Calculated properties

With MACE-MPA-0 (machine-learned potential), we obtain for Hf2SiN4 (space group Fd-3m) a volume of 11.5 Å^3/atom.

With PET-MAD-S 1.6 (machine-learned potential), we obtain for AlGaAsSb (space group R3m, No. 160) a volume of 25.8 Å^3/atom.

With WC, we obtain for ZnK₄As₂ (space group C222₁, No. 20) a volume of 32.7 Å^3/atom. Experimentally, ZnK4As2 (R-3m) has a volume of 36.67 Å³/atom (293 K, diffraction).

Calculations on Pb₄SSeTe₂ (space group Pmm2, No. 25) ((010)-plane biaxial strain: -1.6%) with PET-OMAD-S (machine-learned potential) yield a volume of 29.4 Å^3/atom.

With PET-MAD-S 1.6 (machine-learned potential), we obtain for alpha-WO₃ (space group P4/nmm, No. 129) a volume of 13.9 Å^3/atom. Measurements on it find a volume of 13.83 Å³/atom (diffraction).

Calculations on hexagonal Ta5Si3 (space group P63/mcm) with PBEsol yield a volume of 15.7 Å^3/atom. In experiments on Ta5Si3 (I4/mcm), the volume is 15.44 Å³/atom (diffraction).

With PET-OMat-S (machine-learned potential), we obtain for LaSbTe (space group P4/nmm) (-1.6% biaxial strain in the (110) plane) a volume of 30.6 Å^3/atom.

Calculations on SnSi₂CGe₂ (space group Imm2, No. 44) ((010)-plane biaxial strain: +2.4%) with PBE yield a volume of 20.3 Å^3/atom.

Calculations on Sn₂Cu₃Ag₃ (space group Pm, No. 6) (+1% axial strain in the [001] direction) with PBE yield a volume of 17.4 Å^3/atom.

With PBEsol, we obtain for ThPt2Ge2 (space group I4/mmm) a volume of 18.8 Å^3/atom.

Calculations on O3-CoNaO₂ (space group R3̄m, No. 166) with MACE-MPA-0 (machine-learned potential) yield a volume of 10.0 Å^3/atom.

Calculations on Ta5N6 (space group P63/mcm) (-0.8% uniaxial strain along [11-20]) with PBE yield a volume of 11.2 Å^3/atom. As measured, unstrained Ta5N6 (P63/mcm) has a volume of 10.92 Å³/atom (diffraction).